Calculated properties

[r2SCAN+rVV10] HgAsO₃I in P1̄: net moment = 0.0 μB per atom
[HSE06] Zn₂Cd₉Hg₉Te₄S₁₆ in P4̄: computed least direct gap = 1.03 eV, computed band gap with spin-orbit coupling = 0.89 eV
[G0W0 from HSE06] La₂NiGaO₆ (lanthanum nickel gallium oxide) in P2₁/c, start: HSE06: band gap by G0W0 from HSE06 = 1.91 eV, least direct gap within one spin by G0W0 from HSE06 = 2.14 eV, splitting of the conduction edge between the spins by G0W0 from HSE06 = 0.18 eV, splitting of the valence edge between the spins by G0W0 from HSE06 = 1.24 eV
[r2SCAN] Na3CuTe2 in Ibam: net moment = 0.0 μB per atom
[the study of a defect (r2SCAN+rVV10, against HSE06's band edges)] Zn₂In₃Sn₂N₇ (zinc indium tin nitride) in P3, oxygen at the nitrogen position (ON): defect's formation energy in mid-gap, under the growth that favours it = -1.64 eV
[r2SCAN+rVV10] BaSb2Te4 in P63mc: energy of formation = -0.6 eV per atom
[r2SCAN+rVV10] wurtzite aluminium phosphide(101̄0) surface in P6₃mc: surface energy = 1.0 J/m²
[r2SCAN] HgLi₂SiO₄ in Pnma: volume = 11 Å³ per atom
[r2SCAN] Mo₃GaSi₅ (molybdenum gallium silicide) in Fmm2, (0 1 0)-oriented surface: surface energy = 2.0 J/m²
[r2SCAN] PdCu₄₇Ge₆ (palladium copper germanide) in P1, (0 1 1)-oriented surface: surface energy = 1.4 J/m²
[r2SCAN] AgPbRu₂O₇ (silver lead ruthenium oxide) in Imma, neutral vacancy on the oxygen sublattice (VO), O-rich limit: defect formation energy = 0.6 eV
[r2SCAN] MoV₂Bi₂PbO₁₂(0 0 1) surface in P4̄: surface energy = 0.3 J/m²
[r2SCAN+rVV10] CdAg₂SiO₄ in Pc: energy of formation = -1.5 eV per atom
[r2SCAN] lead metaborate in Pbcn: bulk modulus = 57 GPa
[r2SCAN+rVV10] intermetallic OsAl₂ in I4/mmm: density = 9.85 g/cm³, energy above competing phases = -90 meV/atom, cohesive energy = 5.97 eV/atom
[HSE06] Ba₃Tb₄O₉ (barium terbium oxide) in R32 (remark: 4f levels left out): computed least direct gap = 4.69 eV
[HSE06] CaAl₂ThO₆ (calcium aluminum thorium oxide) in Pmn2₁: computed band gap = 6.9 eV
[HSE06] B₃Se₂S in C2/m: computed band gap = 3.5 eV
[r2SCAN] La2Co2Al in C2/c: volume = 21 Å³ per atom
[PBEsol] strontium pyroniobate in Fd3̄m: volume = 14 Å³ per atom [lab value: Sr2Nb2O7 (Cmc21): volume 13.58 Å³/atom (diffraction)]
[r2SCAN] intermetallic MnFe₆Al(0 1 0) surface in Cmmm: surface energy = 2.5 J/m²
[r2SCAN] molybdic oxide in Pmc2₁: density = 4.38 g/cm³, energy above competing phases = 15 meV/atom, cohesive energy = 5.59 eV/atom [lab value: MoO3 (orthorhombic, Pnma): density 4.6 g/cm³; MoO3 (rhombic, Pnma): cohesive energy 5.5367 eV per atom (0 K)]
[HSE06] zinc peroxide in Pa3̄: least vertical distance from the electrons' band to the next, near its edge, in HSE06, up to 5 eV = 0.79 eV
[r2SCAN] intermetallic ScAg₃Hg₂ in C2/m: volume = 19 Å³ per atom